With GGA-PBE, we obtain for ordered Ge0.25Si0.75O2 (C2/m, monoclinic) (+0.75% (010) biaxial strain) a V/N of 9 Å³/atom. Calculations on SrCaZr2O6 (Fm-3m, cubic) with GGA-PBEsol yield a V/N of 14 Å³/atom. With PBE+U, we obtain for CaNi2O3 (Immm, orthorhombic) a V/N of 11 Å³/atom. With PET-MAD-S 1.6 (machine-learned potential), we obtain for ordered Hg0.75Zn0.25Te (Cmmm, orthorhombic) a V/N of 28 Å³/atom. With GGA-PBE, we obtain for Zr3Si3N8 (R3, rhombohedral) a V/N of 12 Å³/atom. With GGA-PBE, we obtain for Ir3Te5Se (Cm, monoclinic) a V/N of 24 Å³/atom. With optB88-vdW, we obtain for Au2Ga2SbBi3 (Pm) a V/N of 27 Å³/atom. Calculations on Cs4AsF (R-3m, rhombohedral) with SevenNet-0 (machine-learned potential) (remark: doubtful: it relaxed to a cell whose proportions differ from the given one's by over 8%) yield a V/N of 40 Å³/atom. With rSCAN, we obtain for Pd2Ga (P-62m, hexagonal) a V/N of 15 Å³/atom. In the lab, Pd2Ga (Pnma) shows a volume of 14.43 Å³/atom (295 K, diffraction). With r2SCAN+D3(BJ), we obtain for Li4MgZnSiGeO8 (Pm) (at 6 GPa) a V/N of 10 Å³/atom. With GGA-PBE, we obtain for In3GaP3As (Ima2, orthorhombic) a V/N of 26 Å³/atom. Calculations on Ag5NiSn2 (Pmmn, orthorhombic) (+1.6% (100) biaxial strain) with GGA-PBEsol yield a V/N of 17 Å³/atom.